First-principles data

| compound | space group | case | lab value | theory | remark | volume per atom [A^3/atom] |
|---|---|---|---|---|---|---|
| WReO6 | P4/mmm | +1.5% biaxial strain in the (001) plane | - | DFT-PBE | - | 14.1 |
| Cu$_{3}$CSe | Amm2, No. 38 | -0.8% uniaxial strain parallel to [010] | - | DFT-PBE | - | 13.0 |
| AgCoF$_{4}$ | P2$_{1}$3, No. 198 | - | - | PBE+U | - | 15.8 |
| Mo$_{2}$TiVO$_{8}$ | Pmmm, No. 47 | - | - | PET-OMat-S (machine-learned potential) | doubtful: it relaxed to a cell whose proportions differ from the given one's by over 8% | 11.2 |
| copper gallium sulfide (CuGaS$_{2}$) | R3m, No. 160 | - | CuGaS2 (I-42d): volume 18.75 Å³/atom (diffraction) | PET-OMat-S (machine-learned potential) | - | 17.7 |
| FeNiSi$_{2}$O$_{6}$ | R$\bar{3}$, No. 148 | +2% isotropic strain within the (0001) plane | - | MACE-MPA-0 (machine-learned potential) | - | 11.3 |
| titanium orthosilicate (TiSiO$_{4}$) | P2, No. 3 | -1.5% uniaxial strain parallel to [001] | - | SevenNet-l3i5 (machine-learned potential) | - | 16.7 |
| YSc$_{2}$In$_{2}$N$_{5}$ | Immm, No. 71 | - | - | SevenNet-0 (machine-learned potential) | - | 12.8 |